First-principles data

compound; symmetry; system; theory; remark; result; measured
Hf3Ti3CoSeS; P-6, no. 174; -; DFT-HSE06; -; volume 16.2 Å³/atom; -
Hf2Si2CGe3; Cmm2, no. 35; -; PET-OMAD-S (machine-learned potential); -; volume 18.3 Å³/atom; -
YbAu2; P6/mmm, no. 191; -; LAK; -; volume 22.9 Å³/atom; YbAu2 (I4/mmm): volume = 19.53 Å³/atom (diffraction)
NaHf2N3; P-3m1, no. 164; -; BEEF-vdW; doubtful; hole mass (harmonic mean over directions) 0.473 m_e; -
CoRu8; I4/mmm, no. 139; -; GFN1-xTB (tight binding); without LO-TO splitting; top optical phonon 211 cm-1; -
Ba3CoNb2O9; P-3m1, no. 164; +6.75% shear strain between [0001] and [11-20]; PBEsol+DMFT; -; calculated band gap 1.50 eV; -
HfMnCoSn; F-43m, no. 216; -; DFT-r2SCAN; -; bulk modulus 186 GPa; -
LaMn7O12; Im-3; -; PBEsol+DMFT; -; "largest lasting moment of a d shell in the paramagnet 3.960 μB; largest instantaneous moment of a d shell 4.038 μB"; -
C10HgMn2O10; P-1, no. 2; at 4.5 GPa; sX-LDA; -; calculated band gap 3.21 eV; -
PdCrSe4; P2/m, no. 10; spins alternating (001) planes; r2SCAN+rVV10; -; "density of states within about 0.4 eV of the Fermi level 0.406 states/eV per atom; largest spin moment on one atom 2.949 μB"; -
SnCo2SeS2; C2/m, no. 12; -; DFT-r2SCAN; -; energy of formation -0.34 eV/atom; -
IrPtGe2Si2; R-3m, no. 166; -; RPA@r2SCAN; -; energy of formation -0.28 eV/atom; -
LiZn4As3; R-3m; -; DFT-HSE06; -; calculated band gap 0.59 eV; -
wadsleyite (Mg2SiO4); Imma, no. 74; +3.6% biaxial strain in the (001) plane, other dimensions held; DFT-HSE06; -; calculated smallest direct gap 6.102 eV; unstrained Mg2SiO4 (forsterite, Pnma): band gap = 8.4 eV (single crystal)
Ta4Mo2C3; P3m1, no. 156; -; v2-sregTM; -; density of states within about 0.2 eV of the Fermi level 0.344 states/eV per atom; -
Au8AgSn2; C2/m; -1.5% uniaxial strain along [100]; SG4; -; density of states within about 0.4 eV of the Fermi level 0.296 states/eV per atom; -
Ba2CaTcO6; I4/m, no. 87; -; PET-OMat-S (machine-learned potential); -; "shear modulus (Hill average) 56.32 GPa; Young's modulus (Hill average) 144.4 GPa; elastic constant C11 183.2 GPa; elastic constant C12 82.71 GPa; elastic constant C13 65.19 GPa; elastic constant C33 201.2 GPa"; -
Ga4NSb3; P3m1, no. 156; -; r2SCAN+D3(BJ); -; calculated band gap 0.00 eV; -
ZnCuSi2O6; R3; -; DFT-r2SCAN; -; calculated band gap 0.00 eV; -
CdZrN2; I41/amd, no. 141; -; PET-MAD-S 1.6 (machine-learned potential); without LO-TO splitting; top optical phonon 511 cm-1; -
PdAu2In4; R-3m; -; DFT-r2SCAN; -; "lattice constant a 4.337 Å; lattice constant c 28.81 Å; density 10.19 g/cm³; mean distance to the nearest neighbour 2.763 Å"; -
Al4As3Sb; I212121; -; r2SCAN+rVV10; -; "hole mass (harmonic mean over directions) 0.251 m_e; median energy of the optical transitions 4.548 eV"; -
Zr2VS4Se2; P3m1, no. 156; at 4 GPa; PBEsol+DMFT; -; "largest lasting moment of a d shell in the paramagnet 0.637 μB; largest instantaneous moment of a d shell 1.895 μB; mass enhancement of the quasiparticles 1.555"; -
TaAu6Ni2; C2/m, no. 12; -; DFT-r2SCAN; -; energy of formation -0.01 eV/atom; -